Simulation summary

According to rev-vdW-DF2, orthorhombic CuGaO2 in #36 (biaxially strained by -0.75% in the (001) plane) has a theoretical band gap of 0.0 eV. In experiments on unstrained CuGaO2 (phase not stated), the optical gap is 3.6 eV (direct absorption edge, at F and L points).
According to HSE06@PBE, Cd2HfSnO6 in I4/m has a theoretical band gap of 2.5 eV.
At the LAK level, a two-dimensional crystal of ordered GeS1.5Se0.5 (lattice parameters set to Sn2S3Se values) shows a theoretical band gap of 1.0 eV.
According to GW (G0W0@PBE), rutile SnO2 in P42/mnm has a theoretical band gap of 2.5 eV. In experiments on it, the band gap is 3.7 eV (n-type).
At the PBE0@PBE level, Ge3Si3N8 in Pm shows a theoretical band gap of 5.5 eV.
At the DFT-HSE06 level, Pb2SSe in R-3m shows a theoretical band gap of 0.7 eV. When PbS0.5Se0.5 (alloy, Fm-3m) is measured, the band gap is 0.33 eV (300 K).
At the GW (G0W0@PBEsol) level, rock-salt MgS shows a theoretical band gap of 4.2 eV.
At the PBE+U level, cuprite (Cu2O) shows a theoretical band gap of 0.8 eV. Experiment gives it a band gap of 2.0 eV (bulk).